Calculated properties

HSE06 hybrid DFT predicts that lithium silver aluminum telluride (LiAgAl2Te4) (space group I-4, No. 82) has an atomic volume of 30.4 A^3/atom.
PET-MAD-S 1.6+D3(BJ) (machine-learned potential) predicts that BaSrSn (space group F-43m) has a longitudinal acoustic velocity (polycrystalline average) of 3.065 km/s, a polycrystalline shear wave velocity of 1.764 km/s and a Debye temperature from elastic constants of 163.2 K.
Stillinger-Weber (force field) gives cadmium mercury zinc telluride (Cd3HgZn2Te6) (space group Cm, No. 8) (+2% biaxial strain in the (100) plane) a lowest Γ-point phonon frequency excluding acoustic modes (imaginary reported as negative) of 43.94 cm⁻¹.
PET-MAD-S 1.6 (machine-learned potential) gives vanadium molybdenum phosphide (VMoP2) (space group Pmc2_1, No. 26) a lowest Γ-point phonon frequency excluding acoustic modes (imaginary reported as negative) of 170.7 cm⁻¹.
r2SCAN meta-GGA predicts that YPt2Al3 (space group P6/mmm) (remark: without LO-TO splitting) has an ω_max(Γ) of 467 cm⁻¹.
PET-OMAD-S (machine-learned potential) predicts that barium strontium iron phosphide (BaSrFe4P4) (space group Cmmm, No. 65) has a bulk elastic modulus of 91 GPa.
DFT (PBEsol) gives magnesium beryllium zinc sulfide (MgBeZn2S4) (space group R3m, No. 160) a Debye temperature from elastic constants of 384.3 K.
DFT (PBEsol) gives In4AlNSb4 (space group R3m, No. 160) (remark: without LO-TO splitting) an ω_max(Γ) of 495 cm⁻¹.
Experiment gives AgNO3 (Pbca) a volume of 12.97 Å³/atom (diffraction). DFT (PBEsol) predicts that AgNO3 (space group R-3c) has an atomic volume of 12.8 A^3/atom.
MS0 predicts that ZrNbSn intermetallic (space group I4/mmm, No. 139) (+3% biaxial strain in the (110) plane, other dimensions held) has a calculated band gap of 0.00 eV.
PBEsol on HSE06 bands + SOC gives scandium gold germanide (ScAuGe) (space group F-43m, No. 216) (-0.8% uniaxial strain along [111]) a 300 K electron mobility averaged over x, y and z of 189.7 cm²/Vs, an electron mobility along the stress direction at room temperature of 184.2 cm²/Vs, an average electron mobility perpendicular to the stress at room temperature of 192.5 cm²/Vs, an orientation-averaged mobility of holes at room temperature of 1002 cm²/Vs, a hole mobility parallel to the applied stress at room temperature of 1557 cm²/Vs and an average μh normal to the stress axis at room temperature of 724.1 cm²/Vs.
MACE-MPA-0 (machine-learned potential) predicts that Ti6InGa intermetallic (space group P-6m2, No. 187) has a bulk elastic modulus of 119 GPa.
HISS predicts that hafnium niobium tin carbide (HfNbSnC) (space group P-3m1, No. 164) has an atomic volume of 16.3 A^3/atom.
r2SCAN meta-GGA predicts that AuAsTe4 (space group C2/m) (-0.75% uniaxial strain along [100]) (remark: without LO-TO splitting) has an ω_max(Γ) of 152 cm⁻¹.
HSE06 hybrid DFT predicts that cobalt aluminum silicide (Co2AlSi2) (space group P-3m1, No. 164) has an enthalpy of formation of -0.36 eV/atom.
DFT (PBEsol) gives Ge2SnTe2S2 (space group Cm) a longitudinal acoustic velocity (polycrystalline average) of 3.324 km/s, a polycrystalline shear wave velocity of 1.651 km/s and a Debye temperature from elastic constants of 188.8 K.
r2SCAN meta-GGA gives K6F4BrCl (space group C2/m, No. 12) (remark: doubtful) a hole effective mass (harmonic mean over directions) of 1.762 m₀.
HSE06 hybrid DFT predicts that Ba2SrNa intermetallic (space group F-43m, No. 216) has a calculated band gap of 0.00 eV.
HSE06 hybrid DFT gives Ba2SSe (space group P4/mmm, No. 123) a calculated band gap of 2.98 eV.
HSE06 hybrid DFT predicts that SrYPtGa intermetallic (space group Amm2, No. 38) has a lowest Γ-point phonon frequency excluding acoustic modes (imaginary reported as negative) of 80.63 cm⁻¹.
DFT (PBEsol) predicts that CrCl3 (space group R-3c) has a lowest Γ-point phonon frequency excluding acoustic modes (imaginary reported as negative) of 116.4 cm⁻¹.
DFT-LDA gives Ge3HfO8 (space group C2/m, No. 12) a calculated minimum vertical band gap of 2.009 eV.
DFT (PBEsol) gives CdGa2O4 (space group P-42m) a lowest Γ-point phonon frequency excluding acoustic modes (imaginary reported as negative) of 85.39 cm⁻¹, an average high-frequency dielectric constant of 4.021 and a directionally averaged long-wavelength refractive index of 2.005.
HISS predicts that CaScCu2Ga2 (space group P-3m1) has an atomic volume of 18.9 A^3/atom.